{"compound": "HfS2", "space_group": "P2_1/c, #14", "expt.": "HfS2 (C6): band gap = 1.96 eV (indirect)", "method": "DD-RSH-CAM", "calculated E_gap [eV]": 1.72}
{"compound": "ZnBa2Ge", "space_group": "Amm2, #38", "method": "DFT (PBEsol)", "calculated E_gap [eV]": 0.00}
{"compound": "HgMgTe2", "space_group": "Pmn2_1, #31", "system": "under an applied pressure of 2 GPa", "method": "TASK", "calculated E_gap [eV]": 1.59}
{"compound": "LiO", "space_group": "P4_2/mnm, #136", "system": "under an applied pressure of 12 GPa", "expt.": "LiO (P63/mmc) at ambient pressure: optical gap = 3.0 eV (powder, 295 K, UV/Vis diffuse reflectance)", "method": "hybrid DFT (HSE06)", "calculated E_gap [eV]": 5.63}
{"compound": "GdPt5Al2", "space_group": "I4/mmm", "method": "optB86b-vdW+U", "calculated E_gap [eV]": 0.00}
{"compound": "SiGe", "space_group": "P3m1", "expt.": "Si0.5Ge0.5 (alloy, amorphous): optical gap = 1.43 eV (film, hydrogenated a-Si,Ge:H, about 50 at.% Ge, magnetron sputtered, Tauc plot)", "method": "B3LYP", "calculated E_gap [eV]": 1.66}
{"compound": "Sc2Ga2AlN5", "space_group": "R3m", "method": "hybrid DFT (HSE06)", "calculated E_gap [eV]": 3.59}
{"compound": "RuNb2", "space_group": "I4/mcm, #140", "method": "hybrid DFT (HSE06)", "calculated E_gap [eV]": 0.00}
{"compound": "In3Sc2YSe6", "space_group": "C2/m, #12", "method": "r2SCAN50", "calculated E_gap [eV]": 2.65}
{"compound": "HgBe2SSe2", "space_group": "Cmc2_1, #36", "method": "hybrid DFT (HSE06)", "calculated E_gap [eV]": 2.81}
{"compound": "Pt2PdB", "space_group": "Imma", "method": "HSE12s", "calculated E_gap [eV]": 0.00}
{"compound": "TiAl2", "space_group": "Cmmm", "method": "HSE12s", "calculated E_gap [eV]": 0.00}
{"compound": "GaIn3Sb4", "space_group": "P-4m2, #115", "method": "hybrid DFT (HSE06)", "calculated E_gap [eV]": 0.27}
{"compound": "Y2S3", "space_group": "C2/c", "system": "on the lattice of Sc2S3", "expt.": "unstrained Y2S3 (monoclinic, P21/m): band gap = 2.58 eV", "method": "HISS+SOC", "calculated E_gap [eV]": 2.21}
{"compound": "Hf3Si2", "space_group": "P4/mbm", "method": "vdW-DF-cx", "calculated E_gap [eV]": 0.00}
{"compound": "PdMoNb", "space_group": "P4/nmm, #129", "method": "TM", "calculated E_gap [eV]": 0.00}
{"compound": "InScLa2O6", "space_group": "R-3, #148", "method": "WC+U", "calculated E_gap [eV]": 4.33}
{"compound": "Li2Ga2SeS3", "space_group": "C2", "method": "WC", "calculated E_gap [eV]": 2.64}
{"compound": "anatase HfO2", "space_group": "I4_1/amd, #141", "system": "+2% [001] uniaxial strain", "expt.": "unstrained HfO2 (phase not stated): band gap = 5.8 eV (approximate)", "method": "PBE0", "calculated E_gap [eV]": 6.96}
{"compound": "Na2GeBrCl3", "space_group": "Amm2, #38", "method": "revTPSS", "calculated E_gap [eV]": 3.18}
{"compound": "CuNiSr2As2", "space_group": "P-6m2, #187", "method": "AM05", "calculated E_gap [eV]": 0.00}
{"compound": "Ga2Tl2STe3", "space_group": "P3m1, #156", "method": "HSE06+D3(BJ)", "calculated E_gap [eV]": 0.27}
{"compound": "Ba2NF", "space_group": "R-3m, #166", "system": "under an applied pressure of 6 GPa", "method": "DD-RSH-CAM", "calculated E_gap [eV]": 2.32}
{"compound": "SrSF", "space_group": "C2/m, #12", "method": "hybrid DFT (HSE06)", "calculated E_gap [eV]": 3.88}
{"compound": "ZnBeTe2", "space_group": "P-4m2, #115", "system": "-0.8% [110] uniaxial strain", "method": "HSE12s", "calculated E_gap [eV]": 2.52}
{"compound": "AuZnBa2", "space_group": "P3m1, #156", "method": "SG4", "calculated E_gap [eV]": 0.00}
{"compound": "AgLuRb2Cl6", "space_group": "Fm-3m, #225", "method": "SCAN0", "calculated E_gap [eV]": 6.16}
{"compound": "InSrCsBr6", "space_group": "P312, #149", "system": "lattice fixed to that of CsSrInCl6", "method": "optB88-vdW", "calculated E_gap [eV]": 2.44}
{"compound": "Bi2ZnF8", "space_group": "C2/m, #12", "method": "WC", "calculated E_gap [eV]": 4.25}
{"compound": "Sn2RbCsO3", "space_group": "R-3m, #166", "system": "under biaxial strain of -2.4% in the (10-10) plane, other dimensions fixed", "method": "HISS", "calculated E_gap [eV]": 1.85}
{"compound": "M'-YTaO4", "space_group": "P2/c", "system": "+1.5% shear strain between [010] and [100]", "expt.": "unstrained YTaO4 (P2/c): band gap = 5.1 eV (powder, absorption edge and luminescence excitation)", "method": "DFT (r2SCAN)", "calculated E_gap [eV]": 4.59}
{"compound": "MoTaCN", "space_group": "Imm2, #44", "method": "DFT (PBEsol)", "calculated E_gap [eV]": 0.00}